- La2PBr2 (C2/m): r2SCAN+D3(BJ) calculated energy gap 0.00 eV
- Hf2Zr2TiCrN6 (C2): rev-vdW-DF2 (remark: not the ground state) calculated energy gap 0.00 eV
- Hf3Sn (Pm-3n): HSEsol calculated energy gap 0.00 eV
- LaIrGaN (P4/nmm): HSE03 calculated energy gap 0.00 eV
- Pb2CdSnTe4 (R3m), +2% strain along the [0001] axis, no transverse cell relaxation: TASK calculated energy gap 0.75 eV
- Ti2AgCuAl2 (P-6m2): DFT-LDA calculated energy gap 0.00 eV
- CaMgVI6 (P312): DSH calculated energy gap 5.47 eV
- Al4P2AsSb (Pmm2): PBEsol+D3(BJ)-ATM+SOC calculated energy gap 0.37 eV
- TaGeSi (F222): HSE06 hybrid DFT calculated energy gap 0.00 eV; vs observed: TaGeSi (phase not stated): band gap = 0 eV (metallic, no gap)
- TiTe2 (Fd-3m): GGA-PBEsol calculated energy gap 0.00 eV; vs observed: TiTe2 (P-3m1): band gap = 0 eV (metallic, no gap)
- Zn7S4Se3 (R3m): HSE06 hybrid DFT calculated energy gap 2.60 eV
- LaTi2Ni (P4/mmm): HISS+SOC calculated energy gap 0.00 eV
- AgCuSi (P-6m2): HSE06 hybrid DFT calculated energy gap 0.00 eV
- CsRbGeBr4 (I4mm), +1% biaxial strain in the (110) plane: GW (G0W0@r2SCAN) calculated energy gap 2.28 eV
- Sr2CuInO3Se (P4/nmm): HSE06 hybrid DFT calculated energy gap 1.61 eV; vs observed: band gap = 1.88 eV (powder, diffuse reflectance)
- SrMoS4 (I41/a): HSE06 hybrid DFT calculated energy gap 1.55 eV
- CaCuAg (Imma): vdW-DF3-opt1 calculated energy gap 0.00 eV
- calcium telluride (P63/mmc): r2SCAN+SOC calculated energy gap 1.79 eV; vs observed: CaTe (Fm-3m): optical gap = 4.1 eV
- BaAlAgGe2 (I-4m2): HISS+SOC calculated energy gap 0.00 eV
- CsNaZrF6 (P312): optB88-vdW calculated energy gap 6.94 eV
- Ag4Sn (C2/m): DFT-LDA calculated energy gap 0.00 eV
- Al2PBi (I-42d), [001] axis strained uniaxially by +3%: DSH calculated energy gap 1.59 eV
- tungsten pentafluoride (C2/c), +2.4% biaxial (001) strain at constant perpendicular cell length: r2SCAN meta-GGA calculated energy gap 0.00 eV
- Mg6GeO8 (Fm-3m), at 6 GPa: GW (G0W0@HSE06) calculated energy gap 7.83 eV